First-principles data

BEEF-vdW gives rhombohedral RhPt3 intermetallic (R-3m, #166) (remark: doubtful: it includes the strain energy of another functional's geometry) a ΔE_f of 0.02 eV per atom.
LDA predicts that the (010) monoclinic Li2TeS3 surface (P2_1/c, #14) (t_film = 5.7 Å) (remark: doubtful: it includes the strain energy of another functional's geometry) has a surface energy of 0.68 J/m^2.
r2SCAN50 gives orthorhombic zinc vanadium oxide Zn3V2O8 (Cmce, #64) a computed maximum bandgap in the neighbourhood of the Fermi energy of 8.261 eV and a computed energy of the lowest unoccupied state relative to the highest occupied state of 8.261 eV. Experiment gives Zn3V2O8 (Cmce) a band gap of 2.96 eV (powder, UV-vis absorption edge with integrating sphere).
r2SCAN+SOC predicts that a neutral In monovacancy (V_In) in tetragonal Pt5InBi intermetallic (P4/mmm, #123) (28-site supercell, all Δμ = 0 relative to the elemental phases) (remark: doubtful: it includes the strain energy of another functional's geometry) has an E_form of 2.53 eV.
r2SCAN gives Ca2MnIr4P3 (P-4m2) (remark: not the ground state) a density of states N(E) averaged over approximately E_F ± 0.4 eV of 0.446 states/eV per atom, a spin polarization around the Fermi energy of 4.44 % and a max. atomic spin moment m_s of 3.725 Bohr magnetons.
MS1 predicts that monoclinic calcium lanthanum indium selenide Ca2LaInSe4 (P2/m, #10) (remark: doubtful: the gap is so narrow that the bands may be inverted) has an electron band mass of 0.55 m0.
PBEsol gives Hf incorporated on the Y sublattice (Hf_Y) in CrB-type YSi (1 of 16 replaced) a density of states N(E) averaged over approximately E_F ± 0.4 eV of 0.528 states/eV per atom.
r2SCAN+SOC gives a neutral Sb monovacancy (V_Sb) (site 1 of 2) in monoclinic Ga7PAs4Sb2 (C2, #5) (28-site supercell, all Δμ = 0 relative to the elemental phases) (remark: doubtful: it includes the strain energy of another functional's geometry) an E_form of 2.83 eV.
HSE06 predicts that Sr incorporated on the K sublattice (Sr_K) in monoclinic LaKSiS4 (P2_1, #4) (1 of 4 replaced) (remark: doubtful: it includes the strain energy of another functional's geometry) has a ΔE_sub of 0.39 eV.
HSE06 predicts that Ga2Al5P7 (R3m) has a computed maximum bandgap in the neighbourhood of the Fermi energy of 2.193 eV and a computed energy of the lowest unoccupied state relative to the highest occupied state of 2.193 eV.
EAM (force field) gives a (100)-oriented surface of monoclinic Ti2TaW2Mo4 intermetallic (C2/m, #12) (t_film = 19.1 Å) a surface energy of 2.20 J/m^2.
PBEsol gives IrNi5PtAg (I212121) a ΔE_f of 0.09 eV per atom.
GW (G0W0@r2SCAN) gives the aluminum nitride AlN a computed maximum bandgap in the neighbourhood of the Fermi energy of 6.090 eV and a computed energy of the lowest unoccupied state relative to the highest occupied state of 6.090 eV. Experiment gives it a band gap of 6.2 eV (2H, direct).
r2SCAN predicts that Al incorporated on the Sn sublattice (Al_Sn) in orthorhombic SnIn2TeO8 (Cmmm, #65) (1 of 4 replaced) has a ΔE_sub of -0.95 eV.
LDA gives Ni incorporated on the Cu sublattice (Ni_Cu) in tetragonal Ta4CuGa intermetallic (I422, #97) (1 of 4 replaced) a density of states N(E) averaged over approximately E_F ± 0.4 eV of 0.780 states/eV per atom.
PBEsol predicts that Nb substituting for Ti (site 3 of 4) in HfTi4C2N3 (R3m) (1 in 16) has a ΔE_sub of 0.92 eV.
HSE06 gives monoclinic lanthanum platinum palladium silicide LaPt2PdSi2 (C2/m, #12) a density of states N(E) averaged over approximately E_F ± 0.4 eV of 0.389 states/eV per atom.
PET-OMAD-S (machine-learned potential) predicts that Ta substituting for Ti in Ti3Pt (Pm-3n) (1 in 24) has a ΔE_sub of 0.27 eV.
rev-vdW-DF2 predicts that monoclinic tin platinum sulfide Sn2PtS6 (C2/m, #12) has a computed minimum direct energy gap of 1.413 eV.
PBEsol predicts that Mo incorporated on the Ti sublattice (Mo_Ti) in orthorhombic barium titanium oxide BaTiO3 (Amm2, #38) (1 of 8 replaced) (remark: doubtful) has a net magnetic moment of the simulation cell (spin only) of 0.444 Bohr magnetons and a max. atomic spin moment m_s of 0.176 Bohr magnetons.
SevenNet-l3i5 (machine-learned potential) predicts that Sb incorporated on the Si sublattice (Sb_Si) (6-fold site) in triclinic iron aluminum silicide Fe3Al2Si3 (P-1, #2) (1 of 12 replaced) has a ΔE_sub of 1.30 eV.
GAM predicts that S incorporated on the As sublattice (S_As) (site 1 of 6) in orthorhombic indium gallium arsenide In5Ga3As8 (Pmm2, #25) (1 of 16 replaced) (remark: doubtful: it includes the strain energy of another functional's geometry) has a ΔE_sub of -0.23 eV.
HSEsol predicts that the (001) surface of Sb4Se3Te3 (Immm) (10.8 Å film) (remark: doubtful: it includes the strain energy of another functional's geometry) has a surface energy of 0.15 J/m^2.
PET-OMat-S (machine-learned potential) predicts that O′3-type Na3SbCo2O6 has a wavenumber of the lowest-lying optical phonon at the Brillouin zone centre (negative if imaginary) of 133.0 cm^-1.